DFT (PBE) run on Li3As [P63/mmc] finished: orientationally averaged effective hole mass (harmonic average) = 0.478 m0
DFT (PBEsol) run on zincite (ZnO), (0001) in-plane biaxial strain of +2.4% finished: orientationally averaged effective hole mass (harmonic average) = 0.398 m0, G_VRH = 40.80 GPa, modulus of elasticity (Hill average) = 110.9 GPa, c11 = 196.2 GPa, c12 = 113.3 GPa; vs lab value: unstrained ZnO (hexagonal, P63mc): shear modulus = 45 GPa (293 K, polycrystal average from single-crystal data), Young's modulus = 122 GPa (polycrystal, 293 K), C11 = 207 GPa (single crystal, 293 K, ultrasonic); unstrained ZnO (wurtzite, P63mc): hole mass = 0.59 m_e; unstrained ZnO (zincite, P63mc): C12 = 121.1 GPa (single crystal, 298 K)
DFT (PBEsol) run on rorisite (CaFCl) [P4/nmm] (remark: doubtful) finished: orientationally averaged effective hole mass (harmonic average) = 1.419 m0
DFT (PBE) run on t-ZrO2, ε_[110] = +2%, uniaxial (remark: doubtful) finished: orientationally averaged effective hole mass (harmonic average) = 1.417 m0
DFT (PBE) run on CuAu-ordered InGaP2 [P-4m2] finished: orientationally averaged effective hole mass (harmonic average) = 0.171 m0
r2SCAN meta-GGA run on cubic RbZnF3 (remark: doubtful) finished: orientationally averaged effective hole mass (harmonic average) = 1.141 m0
DFT (PBEsol) run on InBPSb [R3m] finished: orientationally averaged effective hole mass (harmonic average) = 0.154 m0, G_VRH = 46.49 GPa, modulus of elasticity (Hill average) = 116.1 GPa, c11 = 142.0 GPa, c12 = 40.76 GPa
DFT-LDA run on BN [Fmm2] finished: orientationally averaged effective hole mass (harmonic average) = 0.894 m0
rVV10 run on YScGaN3 [P3m1], -0.75% biaxial strain in the (0001) plane finished: orientationally averaged effective hole mass (harmonic average) = 0.621 m0
GLLB-SC run on Sc2GaN3 [I4/mmm] finished: orientationally averaged effective hole mass (harmonic average) = 0.433 m0
LDA (VWN) run on BaAgSF [P4/nmm] finished: orientationally averaged effective hole mass (harmonic average) = 0.738 m0
AM05 run on rock-salt CaSe [Fm-3m] finished: orientationally averaged effective hole mass (harmonic average) = 0.386 m0
PW91 run on rock-salt CaS, at 3 GPa finished: orientationally averaged effective hole mass (harmonic average) = 0.475 m0
rSCAN run on GaAl2P2As [I-4m2] finished: orientationally averaged effective hole mass (harmonic average) = 0.282 m0
DFT-LDA run on LiF [Fm-3m] (remark: doubtful) finished: orientationally averaged effective hole mass (harmonic average) = 2.484 m0
DFT-LDA run on zinc-blende SiGe, (001) in-plane biaxial strain of +0.5% finished: orientationally averaged effective hole mass (harmonic average) = 0.163 m0, E_strained − E_unstrained = 0.524 meV atom⁻¹, mean in-plane stress σ_∥ (positive = tensile) = 0.808 GPa
DFT-LDA run on defect chalcopyrite ZnAl2Se4 finished: orientationally averaged effective hole mass (harmonic average) = 0.382 m0
DFT (PBEsol) run on LiInO2 [I41/amd], (001) in-plane biaxial strain of +1% finished: orientationally averaged effective hole mass (harmonic average) = 1.196 m0, E_strained − E_unstrained = 1.384 meV atom⁻¹, mean in-plane stress σ_∥ (positive = tensile) = 2.151 GPa
DFT-LDA run on PbSb2O6-type CaSb2O6 [P-31m] (remark: doubtful) finished: orientationally averaged effective hole mass (harmonic average) = 3.008 m0
r2SCAN meta-GGA run on vacancy-ordered double perovskite Cs2SnCl6 [Fm-3m], +1% biaxial strain in the (001) plane, other dimensions held (remark: doubtful) finished: orientationally averaged effective hole mass (harmonic average) = 1.974 m0
r2SCAN+D3(BJ) run on Na2Te [Fm-3m], at 6 GPa (remark: doubtful) finished: orientationally averaged effective hole mass (harmonic average) = 0.688 m0
WC run on 2H-AlN finished: orientationally averaged effective hole mass (harmonic average) = 0.681 m0
DFT (PBEsol) run on zinc-blende CdS [F-43m], at 8 GPa finished: orientationally averaged effective hole mass (harmonic average) = 0.288 m0, G_VRH = 10.83 GPa, modulus of elasticity (Hill average) = 31.32 GPa, c11 = 103.3 GPa, c12 = 93.26 GPa; vs lab value: CdS (P63mc) at ambient pressure: hole mass = 0.8 m_e (density-of-states), shear modulus = 15 GPa, Young's modulus = 45 GPa
TASK run on defect chalcopyrite CdGa2S4 [I-4], at 1.5 GPa finished: orientationally averaged effective hole mass (harmonic average) = 0.548 m0; vs lab value: CdGa2S4 (I-4) at ambient pressure: hole mass = 0.59 m_e (single crystal, 10 K, analysis of measured exciton spectra)